Calculated properties

Q: What does HSE06 give for LaMgCuP2 (space group P3m1)?
A: The theoretical band gap is 1.04 eV.

Task: estimate the HSE06 result for K3LiAu2P2 (space group C2/m).
Answer: theoretical band gap 1.31 eV

Task: estimate the an optimally tuned hybrid with spin-orbit coupling result for SrZnSnSe4 (space group I222).
Answer: theoretical band gap 2.88 eV
Experiment gives SrZnSnSe4 (orthorhombic) a band gap of 2.14 eV.

Q: What does r²SCAN give for LiTi2O4 (space group Imm2)?
A: The theoretical band gap is 0.00 eV.

Task: estimate the HSE06 result for ZnSb2 (space group Pna21).
Answer: theoretical band gap 1.22 eV

Task: estimate the GW (G₀W₀@r²SCAN) result for thallium tetrathiophosphate (space group I-43m) (start: r²SCAN).
Answer: theoretical band gap 2.89 eV
In the lab, Tl3PS4 (Pnma) shows a band gap of 2.0 eV (from S K emission and absorption edges, error 0.2 eV, X-ray emission and absorption).

Q: What does r²SCAN give for SnSe (space group Pmn21)?
A: The theoretical band gap is 1.06 eV.
In the lab, SnSe (orthorhombic GeSe-type, Pnma) shows a band gap of 0.92 eV.

Task: estimate the optB86b-vdW result for NaNbBr2Cl6 (space group P-1).
Answer: theoretical band gap 1.36 eV

Q: What does HSE06 give for Hg3(SO4)S2 (space group Cm)?
A: The theoretical band gap is 3.56 eV.

Task: estimate the HSE06 result for Pt2OsS6 (space group C2/m).
Answer: theoretical band gap 0.00 eV

Q: What does HSE06 give for BaSbO3 (space group P-1)?
A: The theoretical band gap is 2.20 eV.
As measured, BaSbO3 (breathing-distorted cubic perovskite, Fm-3m) has a smallest direct gap of 2.54 eV (powder, 300 K, diffuse reflectance spectroscopy).

Task: estimate the r²SCAN+rVV10 result for PbCd2I3Cl3 (space group R3).
Answer: theoretical band gap 1.81 eV

Q: What does HSE06 give for Rb2NaY(BO3)2 (space group P-3m1)?
A: The theoretical band gap is 5.41 eV.

Task: estimate the HSE06 result for MoO2S (space group Amm2).
Answer: theoretical band gap 0.61 eV

Task: estimate the HSE06 result for Ba3B2S6 (space group R-3c).
Answer: theoretical band gap 3.96 eV

Q: What does HSE06 give for Bi2HgSe2Cl4 (space group P21/c)?
A: The theoretical band gap is 2.99 eV.